Simulation summary

Formula & Symmetry & Case & Theory & Cell volume per atom [Å³/atom] & measured \\
\hline
InLaN₂ & P4/mmm, #123 & - & PBEsol+D3 & 15.5 & - \\
rock-salt barium telluride & Fm-3m, #225 & - & DFT-r2SCAN & 44.3 & volume 42.62 Å³/atom (diffraction) \\
NiPtGe & P6₃/mmc, #194 & - & DFT-PBE & 14.3 & - \\
InAlN₂ & P-4m2, #115 & - & DFT-PBE & 13.1 & - \\
InBSb2 & P3m1 & at 1.5 GPa & DFT-PBEsol & 24.6 & - \\
chalcopyrite BeGeAs₂ & - & - & PET-OMAD-S (machine-learned potential) & 19.6 & - \\
fcc iridium & Fm-3m, #225 & pressure: 15 GPa & GFN1-xTB (tight binding) & 14.4 & Ir (Fm-3m) at ambient pressure: volume 14.15 Å³/atom (diffraction) \\
VW₂HfN₂ & P4mm, #99 & pressure: 8 GPa & DFT (LDA) & 11.4 & - \\
NiTiGe₂ & Pmn2₁, #31 & - & DFT-r2SCAN & 14.7 & - \\
SnCoCuBi & P3m1, #156 & - & vdW-DF-C09 & 18.5 & - \\
KH₂PO₃S & Cm, #8 & ε_biax = -0.5% in the (010) plane & DFT-PBEsol & 14.0 & unstrained KH2PO3S (Cm): volume 14.40 Å³/atom (293 K, diffraction) \\
Al₆NbTa & P-6m2, #187 & - & DFT-PBEsol & 15.8 & - \\
HZO & Pc, #7 & ε_biax = -2% in the (100) plane & MACE-MPA-0 (machine-learned potential) & 11.7 & - \\
MoTi₄N₅ & C2/m, #12 & ε_biax = -1% in the (001) plane & DFT-PBEsol & 9.3 & - \\
CdPbS₂ & P3m1, #156 & pressure: 3 GPa & DFT-PBE & 28.7 & - \\
Y2InGaO6 & R3 & - & DFT-PBEsol & 12.7 & - \\
In₂SeS & P-6m2, #187 & ε_biax = +1.5% in the (0001) plane & PBE+D3(BJ) & 28.5 & - \\
Pt₃S₄Se₂ & P-3m1, #164 & - & rVV10 & 20.1 & - \\
RuNb & Cmmm, #65 & - & DFT-PBE & 16.0 & RuNb (P4/mmm): volume 15.21 Å³/atom (diffraction) \\
VTiSi₄ & P2/c, #13 & uniaxially strained by +2% along [100] & DFT-r2SCAN & 13.3 & - \\
RbBi2 & Fd-3m & - & DFT (LDA) & 35.3 & - \\
Zr₄H₅ & P-42m, #111 & - & PET-OMat-S (machine-learned potential) & 11.8 & - \\
rock-salt lead selenide & - & pressure: 4 GPa & GFN1-xTB (tight binding) & 25.0 & PbSe (Fm-3m) at ambient pressure: volume 28.45 Å³/atom (120 K, diffraction) \\
BiAs & R3m & - & DFT-PBEsol & 27.1 & - \\